Calculated properties

PBEsol predicts that WMoSe$_4$ in C2/m has a computed direct gap E$_g$,dir of 1.180 eV. When WMoSe4 (alloy, P63/mmc) is measured, the smallest direct gap is 1.56 eV (optical absorption at room temperature). PBEsol predicts that a (11-20)-oriented surface of hexagonal NiS (6.8 Å film) has a DOS near E$_F$ (about ±0.4 eV) of 1.028 states/eV per atom. PBE gives In$_3$Ga$_3$Al$_2$N$_8$ in Cm a lattice parameter along the a axis of 22.51 angstrom, a unit-cell edge length b of 3.319 angstrom and a cell parameter along the c axis of 5.766 angstrom. PBE+rVV10L predicts that a two-dimensional crystal of Zn$_2$PBr in R3m (3 layers) has a work function Φ of 4.14 eV. HSE06@PBE gives RuSeTe in Pmn2$_1$ a computed largest energy gap near the Fermi level of 1.247 eV and a computed energy gap between occupied and unoccupied states of 1.247 eV. PET-OMAD-S (machine-learned potential) gives a substitutional Si impurity at the B site (SiB) (site 1 of 3) in B$_3$Al$_4$NAs$_6$ in Cm (1 in 9) a substitution energy of -0.14 eV. LDA gives a (010)-oriented surface of HfSiO$_4$ in Cmmm (6.5 Å film) (remark: doubtful: it includes the strain energy of another functional's geometry) a surface energy σ of 1.33 J m-2. PBEsol predicts that NaNbS$_2$ in P6$_3$/mmc has a computed largest energy gap near the Fermi level of 0.597 eV and a computed energy gap between occupied and unoccupied states of 0.597 eV. PBE predicts that a substitutional Au impurity at the Zn site (AuZn) (12-fold site) in SrZn$_{13}$ in Fm-3c (1 in 26) has a DOS near E$_F$ (about ±0.4 eV) of 0.158 states/eV per atom. PBEsol gives Ti$_3$C$_2$Ge MAX phase a DOS near E$_F$ (about ±0.4 eV) of 0.306 states/eV per atom. PBEsol predicts that a (100)-oriented surface of Mg$_2$SnSiN$_4$ in I-4 (9.4 Å film) has a mean nearest-neighbour distance of 1.865 angstrom, an extent of the slab's atomic coordinates along the surface normal of 8.608 angstrom and a minimum nearest-neighbour distance of 1.728 angstrom. optB88-vdW gives a substitutional Pb impurity at the Al site (PbAl) (site 2 of 4) in Al$_8$As$_7$Sb in C2 (1 in 16) (remark: doubtful: the moment doesn't fit the electron count, so bands are partly filled on this k-mesh) a M$_{tot}$ per cell of 0.554 μB and a largest local magnetic moment (spin contribution) of 0.054 μB. r2SCAN predicts that Mg$_2$Pr in Fd-3m has a DOS near E$_F$ (about ±0.4 eV) of 1.700 states/eV per atom, a spin polarization near the Fermi level of 57.09 % and a largest local magnetic moment (spin contribution) of 2.477 μB. Measurements on it find an ordered moment of 2 μB (for Pr, neutron powder diffraction). HSE03 predicts that Rb$_3$CsCl$_3$I in Pm-3m has a computed largest energy gap near the Fermi level of 5.215 eV and a computed energy gap between occupied and unoccupied states of 5.215 eV. MACE-MPA-0 (machine-learned potential) predicts that a substitutional P impurity at the S site (PS) (site 2 of 3) in NbWS$_3$Te in P3m1 (1 in 12) (remark: doubtful: it includes the strain energy of another functional's geometry) has a substitution energy of 1.19 eV. PBEsol gives a (110)-oriented surface of YVRu$_2$ in P4/mmm (4.4 Å film) a work function Φ of 3.69 eV. PBEsol predicts that a (111)-oriented surface of AuCu3-type MgPd$_3$ (6.8 Å film) has a surface energy σ of 1.52 J m-2. LAK predicts that a neutral Pd vacancy (VPd) (11-fold site) in Pd$_6$GeSi$_2$ in P31m (27-atom cell, from the pure elements) (remark: doubtful: it includes the strain energy of another functional's geometry) has a formation energy E$_f$ of 1.20 eV. PBE gives a (11-20)-oriented surface of Pb$_2$SnS$_2$Se in P3m1 (6.4 Å film) a surface energy σ of 0.37 J m-2. PBEsol predicts that a thin (111)-oriented layer of YIn$_3$ (about 10 Å thick) has a lattice parameter along the a axis of 6.439 angstrom, a mean nearest-neighbour distance of 3.162 angstrom and a thickness between the outermost atoms of 8.227 angstrom. r²SCAN0 predicts that K2MgNiF6 in P4/mmm (remark: doubtful: it includes the strain energy of another functional's geometry) has a mixing energy relative to KNiF$_3$ and KMgF$_3$ in the Pm-3m structure of -2.426 meV atom⁻¹. PBE gives Sc6MgCdC2 in Fm-3m (remark: doubtful) a DOS near E$_F$ (about ±0.4 eV) of 0.962 states/eV per atom. LDA gives a neutral Ge vacancy (VGe) (next to 2 Ge and 2 Pb) in PbGe$_3$ in P-4m2 (32-atom cell) a DOS near E$_F$ (about ±0.4 eV) of 0.262 states/eV per atom. revTPSS predicts that a (110)-oriented surface of cubic BN (6.4 Å film) has a surface energy σ of 2.92 J m-2. PBEsol predicts that a neutral N vacancy (VN) (next to 6 Hf) in HfZrN$_2$ in P-3m1 (32-atom cell, from the pure elements) has a formation energy E$_f$ of 3.79 eV. HSE06@PBE gives SnGe4STe4 in Cm a computed direct gap E$_g$,dir of 0.591 eV. PBE predicts that a (110)-oriented surface of K in Im-3m (3.7 Å film) has a DOS near E$_F$ (about ±0.2 eV) of 0.769 states/eV per atom. r2SCAN predicts that N substituting for C (2-fold site) in rhombohedral B4C in R-3m (1 in 12) has a computed largest energy gap near the Fermi level of 0.847 eV and a computed energy gap between occupied and unoccupied states of 0.000 eV. When undoped B4C (icosahedral, R-3m) is measured, the band gap is 2.0 eV. MS2 gives a (001)-oriented surface of tetragonal BaO$_2$ in I4/mmm (6.9 Å film) (remark: doubtful: it includes the strain energy of another functional's geometry) a surface energy σ of 0.30 J m-2. MACE-MPA-0 (machine-learned potential) predicts that Si3Ge5 in P-43m has an average volume per atom of 22.0 Å³/atom. PBE gives a (100)-oriented surface of Nb$_2$CN in Imm2 (6.0 Å film) (remark: doubtful: the average over energy may be far from the value at the Fermi level itself, and can even change the other way) a DOS near E$_F$ (about ±0.2 eV) of 0.694 states/eV per atom. PBEsol gives a (100)-oriented surface of GeSc$_2$Te$_4$ in I-4m2 (8.9 Å film) (remark: doubtful: it includes the strain energy of another functional's geometry) a surface energy σ of 0.36 J m-2.